Simulation summary

[SevenNet-0 (machine-learned potential)] SnLuSbO6 in P312, trigonal: volume = 13.0 Å³ per atom
[AM05] Sr2FeWO6 in Fm-3m: net moment = 0.40 μB per atom
[HSE06+D3] CaOCl in C2/m: calculated band gap = 5.16 eV
[DFT-PBEsol] SrCaPdGa intermetallic in Amm2, orthorhombic: bulk modulus = 35 GPa
[DFT (r2SCAN)] YLu2ScO6 (yttrium lutetium scandium oxide) in P1, triclinic: energy of formation = -3.88 eV per atom
[DFT (LDA)] TiMoS3Te in P3m1, at 4 GPa: net moment = 0.00 μB per atom
[PET-OMat-S (machine-learned potential)] LiKGeCl6 in F-43m, cubic: energy of formation = -1.38 eV per atom
[DFT-PBEsol] Pt10SnGe in P-1: density of states within about 0.4 eV of the Fermi level = 0.806 states/eV per atom, shear modulus (Hill average) = 37.39 GPa, Young's modulus (Hill average) = 106.7 GPa, Poisson's ratio (Hill average) = 0.427, longitudinal speed of sound in a polycrystal = 3.905 km/s, transverse speed of sound in a polycrystal = 1.393 km/s
[PET-OMAD-S (machine-learned potential)] TaV2 intermetallic in Cmcm, orthorhombic: volume = 14.5 Å³ per atom [experiment: TaV2 (Fd-3m): volume = 15.29 Å³/atom (diffraction)]
[hybrid DFT (HSE06)] Al2Ga2N3As in P3m1, trigonal, at 5 GPa (remark: without LO-TO splitting): top optical phonon = 737 cm⁻¹
[r2SCAN+D3(BJ)] hafnium triselenide (HfSe3) in P2_1/m, monoclinic, -1.5% biaxial strain in the (001) plane: calculated smallest direct gap = 0.634 eV
[DFT (LDA)] RbClF2 in R-3m, rhombohedral (remark: doubtful): hole mass (harmonic mean over directions) = 3.663 m_e
[r2SCAN+rVV10] CaPd3B (calcium palladium boride) in P4mm, tetragonal (remark: doubtful: it includes the strain energy of another functional's geometry): energy of formation = -0.57 eV per atom
[PET-MAD-S 1.6 (machine-learned potential)] Sr2In in I4/mmm: volume = 41.1 Å³ per atom
[DFT (LDA)] strontium peroxide (SrO2) in C2/c, monoclinic: calculated band gap = 2.95 eV
[MACE-MPA-0 (machine-learned potential)] Sr2AgZn intermetallic in Fm-3m, cubic: energy of formation = -0.22 eV per atom
[TASK] Al3B2As5 in Imm2, orthorhombic: calculated smallest direct gap = 1.492 eV
[r2SCAN-L] L12 Ti3Al in Pm-3m: volume = 16.4 Å³ per atom [experiment: Ti3Al (P63/mmc): volume = 16.72 Å³/atom (300 K, diffraction)]
[PET-OMAD-S (machine-learned potential)] Lu3SeS2 in P-3m1, trigonal: shear modulus (Hill average) = 28.24 GPa, Young's modulus (Hill average) = 76.15 GPa, elastic constant C11 = 120.2 GPa, elastic constant C12 = 54.83 GPa, elastic constant C13 = 75.16 GPa, elastic constant C33 = 102.1 GPa
[HSE12s] MoRuHg in I4mm, on the lattice of MoRuAu: lowest optical phonon at the zone centre (negative if imaginary) = 151.6 cm⁻¹
[DFT (r2SCAN)] RbKCdO2 in I4mm: volume = 22.9 Å³ per atom
[DFT-PBEsol] Ag2SiS3 in C2/c: calculated smallest direct gap = 1.023 eV
[DFT (r2SCAN)] wurtzite CdO in P63mc, +1.5% biaxial strain in the (10-10) plane: lowest optical phonon at the zone centre (negative if imaginary) = 55.41 cm⁻¹
[DFT (LDA)] LaZn2Al2 intermetallic in I4/mmm, tetragonal: volume = 18.8 Å³ per atom [experiment: volume = 20.29 Å³/atom (diffraction)]
[hybrid DFT (HSE06)] NiGeF6 in R-3: mean electron mass = 2.04 electron masses
[vdW-DF-C09] PtNiTe4 (platinum nickel telluride) in P2/m, monoclinic: volume = 23.8 Å³ per atom
[HSE12s+SOC] Ag2ZrP2 (silver zirconium phosphide) in P-3m1, trigonal (remark: without LO-TO splitting): top optical phonon = 296 cm⁻¹
[DFT-PBEsol] cubic mercury telluride in F-43m, cubic, at 6 GPa: lattice constant a = 6.280 Å, density = 8.801 g/cm³, mean distance to the nearest neighbour = 2.719 Å, shortest distance from Hg to its first shell of neighbours = 2.719 Å, longest distance from Hg to its first shell of neighbours = 2.719 Å, change in volume = -10.23 % [experiment: HgTe (F-43m) at ambient pressure: density = 8.17 g/cm³; HgTe (zinc-blende, F-43m) at ambient pressure: a = 6.461 Å]
[BLYP] Cd3Cu2ZnO6 (cadmium copper zinc oxide) in C2, monoclinic (remark: doubtful: the run may have ended in a false, metastable or unconverged electronic or spin state): density of states within about 0.4 eV of the Fermi level = 0.646 states/eV per atom, largest spin moment on one atom = 0.000 μB
[DFT-PBEsol] Al4N2PSb in Pm, monoclinic: lowest optical phonon at the zone centre (negative if imaginary) = 68.69 cm⁻¹
[optB86b-vdW] RuCuAl2 intermetallic in R3m, rhombohedral (remark: doubtful): mean Fermi velocity = 4.914 10⁵ m/s
[DFT (LDA)] Ba4N2HBr in R-3m: hole mass (harmonic mean over directions) = 1.352 m_e